DFT results

Crystal; Symmetry; Case; lab value; Functional; Remark; Result
ScPdGa; P-6m2; (11-20) surface, 10.9 Å film; -; HSE; -; work function Φ 4.35 eV
CaCo₉Mg₂; R3̄m; -; -; r²SCAN; -; "density of states within about 0.4 eV of the Fermi energy 0.796 states/eV per atom; spin polarisation near the Fermi level -64.64 %; maximum spin magnetic moment on a single atom 1.923 Bohr magnetons"
AlAs₂In₃P₂; Amm2; -; -; HSE; -; "calculated widest band gap in the vicinity of the Fermi level 1.298 eV; calculated energy separation between the highest filled and lowest empty states 1.298 eV"
Co₂Ge₃RhSc₃; Amm2; (010) face, t_film = 22.1 Å; -; r²SCAN; -; work function Φ 3.66 eV
MoNNa₅O₄; Cmcm; N-site C (CN), 1 out of 4; -; HSE; -; "unit-cell parameter a 9.818 Å; unit-cell parameter b 5.815 Å; lattice constant c 10.66 Å; ⟨dNN⟩ at the dopant site 1.848 Å; ΔV_atom/V_atom 0.702 %"
Os2B3; P63/mmc; (10-10) surface, 5.1 Å film; -; r2SCAN+SOC; doubtful; density of states within about 0.2 eV of the Fermi energy 0.403 states/eV per atom
monoclinic LaNbO₄; -; -; optical gap 4.35 eV (from a fit that allows for excitons, at an unstated temperature, by diffuse reflectance, on a powder); PBE0; doubtful: this method may have relaxed the cell to another structure than the given one; "calculated widest band gap in the vicinity of the Fermi level 6.469 eV; calculated energy separation between the highest filled and lowest empty states 6.469 eV"
Hg₃S₃Se₅Zn₅; P3m1; neutral S vacancy (VS) (site 3 of 3), periodic cell with 48 atoms; -; HISS; -; "calculated widest band gap in the vicinity of the Fermi level 1.301 eV; calculated energy separation between the highest filled and lowest empty states 1.301 eV"